DFT results

DFT (PBEsol) run on phi-AgIn2 [I4/mcm], -2% biaxial strain in the (001) plane finished: volume per atom = 21.3 Å³/atom [observed: unstrained AgIn2 (I4/mcm): volume = 22.17 Å³/atom (diffraction)]
DFT (PBEsol) run on Al3PO7 [R3m] finished: CBM effective mass = 0.42 m0
DFT (r2SCAN) run on CuInGeO4 [I-4] finished: volume per atom = 14.6 Å³/atom
r²SCANh run on MgGa2PbN4 [I-42m], on the lattice of MgGa2SnN4 finished: calculated band gap = 1.70 eV
hybrid DFT (HSE06) run on SrNiAuAg [R3m] finished: bulk modulus = 51 GPa
DFT (PBEsol) run on Cd2ZnSe2Te [P3m1] finished: CBM effective mass = 0.06 m0
DFT (PBEsol) run on ZnTi [P-6m2] finished: volume per atom = 15.5 Å³/atom
DFT (r2SCAN) run on Rb3BAs2 [C2/c], +1.8% shear strain between [001] and [010] finished: mean nearest-neighbour distance = 2.598 Å, shortest bond length from B to its first coordination sphere = 1.869 Å, first-shell B bond distance (max.) = 1.870 Å
DFT (PBEsol) run on MgRuO4F [C2/m] finished: volume per atom = 15.4 Å³/atom
DFT (PBEsol) run on Cs2ThSnS4 [P2/m] finished: total (electronic + ionic) dielectric constant = 24.8
DFT (LDA) run on Ba2LaHfO6 [C2/m] finished: electronic DOS in a window of about ±0.4 eV centered on the Fermi energy = 0.901 states/eV per atom
optB86b-vdW run on InGa5P5As [P3m1] finished: calculated minimum vertical band gap = 0.863 eV
DFT (r2SCAN) run on AgCNS [Pnnm] finished: calculated band gap = 2.74 eV [observed: AgCNS (C2/c): band gap = 3.4 eV (powder, nanostructure, diffuse reflectance)]
PET-MAD-S 1.6 (machine-learned potential) run on LiIrS2 [P-3m1] finished: volume per atom = 15.9 Å³/atom
PET-OMAD-S (machine-learned potential) run on SrCaAuP [F-43m] finished: bulk modulus = 54 GPa
MS-PBEl run on SrAg2Al2 [I4/mmm] finished: electronic DOS in a window of about ±0.2 eV centered on the Fermi energy = 0.456 states/eV per atom
SevenNet-l3i5 (machine-learned potential) run on Ti2Cr [Cmcm] (remark: doubtful: the cell is unstable against strain in DFT) finished: modulus of rigidity (Hill average) = 24.93 GPa, Hill-averaged Young's modulus = 71.12 GPa, isotropic Poisson ratio (VRH) = 0.426, polycrystalline longitudinal sound velocity = 5.955 km s⁻¹, transverse elastic wave velocity in the polycrystal = 2.132 km s⁻¹, elastic Debye temperature θD = 293.0 K
OFR2 run on MnIrGa [I4mm], on the lattice of MnCoGa finished: electronic DOS in a window of about ±0.2 eV centered on the Fermi energy = 0.870 states/eV per atom, Fermi-surface average of vF = 2.571 10⁵ m/s, DOS spin polarization near EF = 3.25 %, max. atomic spin moment ms = 2.886 μB
MS1 run on Zr2TiCu [P4/mmm] finished: electronic DOS in a window of about ±0.2 eV centered on the Fermi energy = 0.763 states/eV per atom, Fermi-surface average of vF = 2.946 10⁵ m/s
rMS-RPBEl run on Rh4Sn3Pb5 [P-43m], +2.4% uniaxial strain along [110] finished: strain energy Es = 1.279 meV atom⁻¹, σ_uniaxial (tensile > 0) = 1.032 GPa
DFT (r2SCAN) run on TaNiGe [Pnma] finished: electronic DOS in a window of about ±0.4 eV centered on the Fermi energy = 0.524 states/eV per atom, modulus of rigidity (Hill average) = 82.03 GPa, Hill-averaged Young's modulus = 218.7 GPa, isotropic Poisson ratio (VRH) = 0.333, polycrystalline longitudinal sound velocity = 5.147 km s⁻¹, transverse elastic wave velocity in the polycrystal = 2.577 km s⁻¹
PET-OMat-S (machine-learned potential) run on PbCdSn2Sb4 [I-4] finished: elastic stiffness c11 = 40.86 GPa, elastic stiffness c12 = 30.36 GPa, elastic stiffness c13 = 27.91 GPa, elastic stiffness c33 = 39.30 GPa, elastic stiffness c44 = -0.83 GPa
DFT (PBEsol) run on Cd2Mg4SOTe4 [C2] finished: calculated minimum vertical band gap = 1.037 eV
DFT (r2SCAN) run on OsGa3 [P42/mnm] (remark: without LO-TO splitting) finished: maximum zone-center phonon frequency (no LO-TO splitting) = 308 1/cm
DFT (PBEsol) run on SrMoAsO6 [P312] finished: electronic DOS in a window of about ±0.2 eV centered on the Fermi energy = 0.294 states/eV per atom, modulus of rigidity (Hill average) = 43.22 GPa, Hill-averaged Young's modulus = 113.5 GPa, elastic stiffness c11 = 236.1 GPa, elastic stiffness c12 = 125.5 GPa, elastic stiffness c13 = 48.13 GPa
PBEsol+U run on AlFeB2O6 [R-3] (remark: not the ground state) finished: magnetization M = 0.50 μB/atom
DFT (LDA) run on ScNiGe [P63mc] finished: electronic DOS in a window of about ±0.2 eV centered on the Fermi energy = 0.675 states/eV per atom
optB88-vdW run on HfPt2S2Se4 [P3m1] (remark: doubtful: it includes the strain energy of another functional's geometry) finished: E_form = -0.78 eV atom⁻¹
DFT (PBEsol) run on Ti3AlB4 [Pmmm] finished: volume per atom = 10.1 Å³/atom
DFT (r2SCAN) run on TaRu5Al4 [P4/mmm] finished: basal-plane ρe-ph at 300 K = 10.26 uOhm cm, phonon resistivity ρph parallel to c at T = 300 K = 35.07 uOhm cm, λe-ph = 0.350, 300 K electron mean free path = 10.05 nm
HSEsol run on SbNbO4 [Cmc21], +1.6% biaxial strain in the (001) plane finished: calculated minimum vertical band gap = 3.541 eV [observed: unstrained SbNbO4 (Pna21): band gap = 3.1 eV (powder, diffuse reflectance)]
DFT (PBEsol) run on SrGeF [R-3m] (remark: without LO-TO splitting) finished: maximum zone-center phonon frequency (no LO-TO splitting) = 272 1/cm